Computed values

GGA-PBEsol gives Y2ScAlO6 [R-3] a V/N of 11 A^3/atom.
rev-vdW-DF2 predicts that monoclinic Sn₂MoHfSe₈ [C2/m] (-0.75% biaxial strain in the (010) plane) has a V/N of 24 A^3/atom.
HSE predicts that rhombohedral Ba₂KO₆Cl [R3̄m] has a V/N of 14 A^3/atom.
GGA-PBEsol gives monoclinic Ni₈Sb₂P [C2/m] (remark: doubtful: it relaxed to a cell whose proportions differ from the given one's by over 8%) a V/N of 12 A^3/atom.
r²SCAN predicts that hexagonal SnAgU [P6₃/mmc] has a V/N of 22 A^3/atom.
HSE06+D3(BJ) predicts that triclinic C₁₆H₂₂Se₈ [P1̄] has a V/N of 13 A^3/atom.
SOGGA gives Ag2CuGa2 [C2/m] a V/N of 15 A^3/atom.
vdW-DF2 predicts that L12 PdCu3 [Pm-3m] has a V/N of 14 A^3/atom. As measured, PdCu3 (Pm-3m) has a volume of 12.56 Å³/atom (diffraction).
HISS+SOC predicts that tetragonal InAsS₄ [I4̄] has a V/N of 26 A^3/atom.
HSE06+D3 predicts that trigonal Al₂Cd₂Se₃Te₂ [P3̄m1] (+3% biaxial strain in the (0001) plane) has a V/N of 28 A^3/atom.
vdW-DF gives rhombohedral Na₅H₄F [R3̄m] (-0.5% biaxial strain in the (0001) plane) a V/N of 14 A^3/atom.
PET-OMAD-S (machine-learned potential) predicts that orthorhombic Cu₄Ru₂NbTa [Pmm2] (-1% uniaxial strain along [001]) has a V/N of 13 A^3/atom.
PET-OMAD-S (machine-learned potential) predicts that Mo3Al4 [I4/mmm] has a V/N of 15 A^3/atom.
r²SCAN predicts that Hf3FeRh2 [P4/mmm] has a V/N of 17 A^3/atom.
HSE predicts that Sr2SnH8 [C2/m] (-1% biaxial strain in the (001) plane) has a V/N of 15 A^3/atom.
rev-vdW-DF2 gives monoclinic Ge₄SeS₃ [Pm] (Pm order with 33% unlike pairs) a V/N of 24 A^3/atom.
rVV10 gives monoclinic C₁₄H₂₄Si₂ [C2/m] (at 0.5 GPa) a V/N of 9 A^3/atom. Measurements on C14H24Si2 (C2/m) at ambient pressure find a volume of 10.27 Å³/atom (173 K, diffraction).
HSE predicts that tetragonal Ca₄Sb₂S [I4/mmm] has a V/N of 31 A^3/atom.
SevenNet-l3i5 (machine-learned potential) predicts that tetragonal InBa₂O₄ [I4/mmm] has a V/N of 18 A^3/atom.
SevenNet-0 (machine-learned potential) gives tetragonal CoSmSi [P4/nmm] (at 3 GPa) a V/N of 18 A^3/atom.
r²SCAN gives trigonal Sn₂TiO₆ [P3̄1m] a V/N of 11 A^3/atom.
mBEEF gives rhombohedral CoAuS₂ [R3̄m] a V/N of 17 A^3/atom.
PET-OMAD-S (machine-learned potential) predicts that tetragonal ZnAuAgSiS₄ [I4̄] (+1% biaxial strain in the (001) plane) has a V/N of 20 A^3/atom.
MACE-MPA-0 (machine-learned potential) gives hcp Rh [P63/mmc] a V/N of 14 A^3/atom. Experiment gives Rh (Fm-3m) a volume of 13.75 Å³/atom (diffraction).
GGA-PBEsol gives tetragonal Al₅RhZr [P4/mmm] (-1.6% biaxial strain in the (100) plane) a V/N of 16 A^3/atom.
PBEsol+D3(BJ) gives monoclinic CdCu₂SiTe₄ [C2] a V/N of 26 A^3/atom.
MACE-MPA-0 (machine-learned potential) predicts that tetragonal Mo₂PbSrO₈ [I4̄] (-1.6% uniaxial strain along [001]) has a V/N of 15 A^3/atom.
SevenNet-0 (machine-learned potential) gives orthorhombic Sn₃Ge₄Si₃ [Imm2] (+0.75% biaxial strain in the (001) plane) a V/N of 26 A^3/atom.
MACE-MPA-0 (machine-learned potential) gives orthorhombic Ga₂SbAs [Pmn2₁] a V/N of 29 A^3/atom.
r2SCAN+rVV10 gives LaPd [P63/mmc] a V/N of 26 A^3/atom.
r2SCAN+rVV10 gives cubic IrFeTaTi [F4̄3m] a V/N of 15 A^3/atom.
r²SCAN gives trigonal Al₃In₃Sb₂As₄ [P3m1] a V/N of 28 A^3/atom.